| Compound | Symmetry | Case | Functional | Remark | Result | experiment |
|---|---|---|---|---|---|---|
| Sn3Ge4Se2Te5 | Cm | neutral Sn-on-Se antisite (next to 3 Ge and 3 Sn), 42-atom cell, from the pure elements | PET-OMAD-S (machine-learned potential) | - | formation energy E_f 1.2 eV | - |
| Pd3AgCu2 | P-3m1, trigonal | - | PET-OMAD-S (machine-learned potential) | - | lowest q = 0 optical phonon frequency ν_opt (minus sign if imaginary) 49.82 1/cm | - |
| Ca5Bi3 | P63/mcm, hexagonal | neutral vacancy on the Bi sublattice, 32-atom supercell, Ca-rich conditions | r2SCAN | - | formation energy E_f 0.6 eV | - |
| (100)-oriented LaAu2Zn2 surface | I4/mmm, tetragonal | film thickness 4.1 Å | r2SCAN | - | surface energy σ 1.1 J m⁻² | - |
| Ba2Ag3Sn5 | C222, orthorhombic | Ba-site Y, 1 out of 6 | MACE-MPA-0 (machine-learned potential) | doubtful | ΔE_sub 1.1 eV | - |
| Y4ScSe4 | I4/m, tetragonal | Y-site La, 1 out of 16 | PBEsol | - | density of states within about 0.4 eV of the Fermi energy 0.625 states/eV per atom | - |
| olivine Mg2GeO4 | - | - | HSE06+BSE | - | real part of the complex refractive index at 589 nm with excitonic effects 1.815 | refractive index 1.698 (powder, at 589 nm, least principal value, grain immersion in white light) |
| Hf2Zr2Al3 | Cmmm, orthorhombic | neutral C interstitial, 28-atom simulation cell, with respect to the elemental phases | PET-MAD-S 1.6 (machine-learned potential) | - | formation energy E_f 1.0 eV | - |
| CoWP2 | P63/mmc | (11-20) surface, 6.5 Å film | optB86b-vdW | - | electron work function 5.2 eV | - |
| V5W11 | P4/mmm, tetragonal | neutral W-on-vanadium antisite (site 2 of 3), 32-atom supercell, W-rich conditions | PBEsol | - | formation energy E_f -0.2 eV | - |
| Ta3W2Mo4 | P-3m1, trigonal | neutral vacancy on the Mo sublattice (next to 4 Ta and 4 W), 36 atoms per supercell | HSE06 | - | density of states within about 0.4 eV of the Fermi energy 0.457 states/eV per atom | - |
| VRuMo2O10 | P4, tetragonal | neutral B interstitial, 28 atoms per supercell | PBEsol | - | max. displacement of host atoms 1.458 angstrom | - |
| Tl2PbZrS4 | C2/c, monoclinic | neutral Li interstitial, 32-atom simulation cell, with respect to the elemental phases | MACE-MPA-0 (machine-learned potential) | - | formation energy E_f -0.5 eV | - |
| CdHfF6 | - | slab model of the (001) surface, thickness ~8 Å, Cl replacing the outermost F atoms | HSE06 | - | EA 4.0 eV | - |
| (11-20)-oriented InAl2 surface | P-3m1, trigonal | film thickness 4.5 Å | LDA | doubtful | density of states within about 0.2 eV of the Fermi energy 0.540 states/eV per atom | - |
| Mg6ZnAl | P3m1, trigonal | neutral Mg-on-Zn antisite, 72 atoms per supercell | HISS | - | density of states within about 0.4 eV of the Fermi energy 0.332 states/eV per atom | - |